formula & space group & system & functional & CBM depth below vacuum [eV] & experiment \\
\hline
lacunar spinel GaS8V4(001) slab & F-43m, cubic & 4.9 Å thick film & PBE & 5.1 & - \\
LiSbTe2(100) slab & P-421m, tetragonal & 7.3 Å thick film & rev-vdW-DF2 & 4.4 & - \\
alpha-germanium(II) selenide & Pnma, orthorhombic & sheet, 3 monolayers & HSE06@PBE & 3.4 & GeSe (Pnma): electron affinity 4.27 eV (ionisation energy less the band gap) \\
ordered In0.2Ga0.8P(010) slab & Cm, monoclinic & 5.8 Å thick film & LDA & 5.1 & - \\